- CaCd3O4 in Pm-3m: r2SCAN+rVV10 K0 144 GPa
- Zn2Pt2SnO8 in Cmc2_1: r2SCAN K0 150 GPa
- TcRu2RhB4 in P-6m2: PBEsol K0 321 GPa
- NiSnO3 in R-3: r2SCAN+U K0 183 GPa
- FeVO4-I: r2SCAN+U K0 97 GPa; vs measured: bulk modulus 80 GPa (give or take 4, by x-ray diffraction under pressure, on a single crystal)
- Li2CuSn in F-43m: r2SCAN K0 58 GPa
- Rb3Ba2Cu2 in P-6m2: r2SCAN K0 7 GPa
- Ti3PtN in Pm-3m: r2SCAN K0 217 GPa
- Ca2P in R-3m: r2SCAN K0 21 GPa
- Zn3MoO4 in P4_2/mmc: r2SCAN+U K0 145 GPa
- ScNi4In in F-43m: r2SCAN K0 164 GPa
- CaY6SbS7 in F-43m: r2SCAN K0 77 GPa